First-principles data

DFT-HSE06 run on VTaGe4 (C2/m) finished: density of states within about 0.2 eV of the Fermi level = 0.284 states/eV per atom
AM05 run on CaFeO4 (I-4), on the lattice of CaRuO4 finished: largest spin moment on one atom = 1.129 μB
r2SCAN-L run on SrNiZnAl2 (I4mm), on the lattice of SrPtZnAl2 finished: density of states within about 0.2 eV of the Fermi level = 0.619 states/eV per atom
DFT (LDA) run on anatase-type SnO2 finished: volume = 13.5 Å³ per atom [measured: SnO2 (P42/mnm): volume = 11.91 Å³/atom (diffraction)]
DFT-HSE06 run on BaAu2P4 (Fddd), +2% biaxial strain in the (010) plane, other dimensions held (remark: without LO-TO splitting) finished: highest zone-center phonon frequency = 466 cm⁻¹
DFT-PBEsol run on CaSc3N (Pm-3m) finished: density of states within about 0.2 eV of the Fermi level = 1.381 states/eV per atom, shear modulus (Hill average) = 30.45 GPa, Young's modulus (Hill average) = 80.30 GPa, elastic constant C11 = 96.25 GPa, elastic constant C12 = 62.52 GPa, elastic constant C44 = 45.21 GPa
DFT-r2SCAN run on Cd2Be2S3Se (Amm2), at 5 GPa finished: longest distance from S to its first shell of neighbours = 2.125 Å, change in volume = -5.977 %
GW (G₀W₀@HSE06) run on BSi2As (I-42d) finished: theoretical smallest direct gap = 0.764 eV